Computed values

When PbTi2VO7 [P21/m] is calculated with DFT-r2SCAN, the net magnetic moment μ is 0.09 μB/atom. We ran SevenNet-0+D3(BJ) (machine-learned potential) on ordered GaSe₀.₇₅S₀.₂₅ [#156] (+2% biaxial strain in the (0001) plane) and found that its volume is 24.6 A^3/atom. When Rb₂TeF₆ [#225] is calculated with DFT-PBE, the density is 3.513 g/cc, the mean distance to the closest neighbouring atom is 2.371 Å, the unit cell dimension a is 9.205 Å and the average first-shell bond length around the F site is 2.117 Å. When Co3Cu [P-6m2] is calculated with PET-OMat-S (machine-learned potential), the volume is 11.1 A^3/atom. When a nanosheet of WVSSe₃ is calculated with RPBE+SOC (remark: doubtful: it includes the strain energy of another functional's geometry), the enthalpy of formation is -0.56 eV/atom. When CuZn₄As₃ [#187] is calculated with vdW-DF-cx (remark: doubtful: it includes the strain energy of another functional's geometry), the enthalpy of formation is 0.12 eV/atom. We ran DFT (LDA) on a nanosheet of ordered ReS₁.₅Se₀.₅ and found that its enthalpy of formation is -0.43 eV/atom. When K₂PbBrF₆ [#225] is calculated with DFT (LDA), the volume is 20.1 A^3/atom. When manganese phosphorus trisulfide [#12] (+1.8% shear strain between [010] and [100]) is calculated with rev-vdW-DF2, the largest on-site spin moment is 4.155 μB, the strain energy per atom is 0.657 meV per atom and the τ_shear is 0.595 GPa. When unstrained MnPS3 (monoclinic layered, antiferromagnetic, C2/m) is measured, the ordered moment is 4.43 μB (for Mn, neutron powder diffraction). We ran PET-MAD-S 1.6 (machine-learned potential) on PbGeSeS₃ [#1] and found that its G_H is 9.64 GPa, its aggregate Young's modulus Y (VRH) is 24.34 GPa, its Poisson's ratio ν_H in the Hill approximation is 0.262, its speed of sound (longitudinal, polycrystalline) is 2.608 km s⁻¹, its aggregate shear-wave velocity V_S is 1.481 km s⁻¹ and its θ_D from elastic constants is 160.2 K. When TaS [Pnma] is calculated with revPBE, the density of electronic states g(E) within roughly 0.4 eV on either side of the Fermi level is 0.571 states/eV per atom. When TaW₂MoSe₈ [#156] is calculated with PBE+D3(BJ), the enthalpy of formation is -0.64 eV/atom. We ran DFT-r2SCAN on TaNbCN [#123] (+1.5% uniaxial strain along [001]) and found that its unit cell dimension a is 3.129 Å, its c-axis lattice parameter is 4.515 Å, its density is 11.27 g/cc, its mean distance to the closest neighbouring atom is 2.212 Å, its shortest Nb nearest-neighbour distance is 2.212 Å and its maximum first-shell Nb–neighbour separation r_max is 2.257 Å. We ran DFT (LDA) on indium monotelluride [#187] (remark: without LO-TO splitting) and found that its top zone-centre optical mode is 209 cm⁻¹. When Lu₂CH₂ [#119] (on the lattice of Y2CH2) is calculated with rev-vdW-DF2, the computed minimum direct band gap is 1.444 eV. When PbCd₆HgSe₈ [#6] (+0.5% biaxial strain in the (001) plane) is calculated with DFT (LDA), the strain energy per atom is 0.290 meV per atom and the average in-plane normal stress (+ tensile, − compressive) is 0.321 GPa. We ran SevenNet-l3i5 (machine-learned potential) on Bi2Se [P-3m1] (-2.4% biaxial strain in the (10-10) plane) and found that its strain energy per atom is 5.645 meV per atom and its average in-plane normal stress (+ tensile, − compressive) is -1.167 GPa. When Zn₂GaAl₃O₈ [#8] (-3% uniaxial strain along [001], other dimensions held) is calculated with SevenNet-l3i5 (machine-learned potential), the strain energy per atom is 8.331 meV per atom and the applied uniaxial stress (σ > 0 for tension) is -8.837 GPa. When Pb₂TiRuO₆ [#87] (-1.6% uniaxial strain along [001]) is calculated with DFT-r2SCAN, the ⟨ε_⊥⟩ is 0.552 %. We ran RPBE on rhenium trioxide [#182] (-1.5% biaxial strain in the (0001) plane) and found that its density of electronic states g(E) within roughly 0.2 eV on either side of the Fermi level is 0.238 states/eV per atom, its strain energy per atom is 5.348 meV per atom and its average in-plane normal stress (+ tensile, − compressive) is -4.374 GPa. We ran DFT (LDA) on Ga₆P₅As [#25] (+1.6% biaxial strain in the (100) plane, other dimensions held) and found that its computed band-gap energy is 0.77 eV. We ran DFT-PBEsol on RhHgPb₄ [#97] (+1.5% uniaxial strain along [100], other dimensions held) and found that its density of electronic states g(E) within roughly 0.2 eV on either side of the Fermi level is 0.588 states/eV per atom. When HgMg₃S₂Se₂ [#156] is calculated with DFT (LDA), the volume is 24.7 A^3/atom. We ran DFT-PBE on MgCdZn₂O₄ [#38] (+2.4% biaxial strain in the (001) plane) (remark: without LO-TO splitting) and found that its top zone-centre optical mode is 538 cm⁻¹.